compound & space group & case & functional & remark & calculated band gap [eV] & observed \\
\hline
Bi2O2Se & I4/mmm & - & hybrid DFT (HSE06) & - & 1.1 & - \\
NaAsSe$_2$ & Cc & - & hybrid DFT (HSE06) & - & 1.9 & NaAsSe2 (Pc): band gap = 1.75 eV (powder, optical absorption edge) \\
Na2AuAs & Cmcm & - & hybrid DFT (HSE06) & - & 0.8 & - \\
PdSeS & P21/c & - & hybrid DFT (HSE06) & - & 1.0 & PdSeS (PdS2 type): band gap = 0.65 eV \\
Cs$_2$HfF$_6$ & P-3m1 & - & DFT (PBE) & - & 7.2 & - \\
CsIO$_2$F$_4$ & P-1 & - & hybrid DFT (HSE06) & - & 4.8 & - \\
4H-AgI & P6$_3$mc & - & hybrid DFT (HSE06) & - & 2.6 & AgI (phase not stated): band gap = 2.8 eV (direct) \\
Rb$_2$LiRhBr$_6$ & Pnnm & - & hybrid DFT (HSE06) & - & 3.0 & - \\
Tl$_2$CuRhBr$_6$ & Fm-3m & - & hybrid DFT (HSE06) & - & 1.0 & - \\
Hg$_{2}$Pd$_{2}$PrCa$_{3}$ & P4/mmm, tetragonal & - & DFT (r2SCAN) & 4f levels left out & 0.0 & - \\
TiAuAl & F-43m & - & hybrid DFT (HSE06) & - & 1.1 & - \\
Mg$_3$GeSe$_4$ & I4/mmm & - & hybrid DFT (HSE06) & - & 0.8 & - \\
MgHgSiS$_4$ & I-4 & - & hybrid DFT (HSE06) & - & 2.9 & - \\
BaBiAs$_2$ & C2/m & - & DFT (r2SCAN) & - & 0.0 & - \\
CaZnF4 & I41/a & - & hybrid DFT (HSE06) & - & 7.8 & - \\
LaSbSiO$_6$ & P312 & - & QSGW & - & 7.8 & - \\
TlScTe2 & I4/mcm & - & hybrid DFT (HSE06) & - & 1.8 & - \\
K2TlH3S3 & R3 & start: HSE06 & GW (G0W0 from HSE06) & - & 4.5 & - \\
PbHgF6 & P312 & - & DFT (r2SCAN) & - & 1.8 & - \\
Cd$_3$PCl$_3$ & Pm-3m & - & hybrid DFT (HSE06) & - & 0.6 & Cd3PCl3 (phase not stated): optical gap = 2.7 eV (UV-visible absorption) \\
BaMn$_2$SiP & I4mm & - & DFT (r2SCAN) & - & 0.0 & - \\
Tl2HgHfS4 & I-42m & - & hybrid DFT (HSE06) & - & 2.0 & - \\
Ba$_2$ZnWO$_6$ & Fm-3m & - & hybrid DFT (HSE06) & - & 4.5 & - \\
ordered LiBr$_{0.75}$Cl$_{0.25}$ & R-3m & - & r2SCANh & - & 6.5 & - \\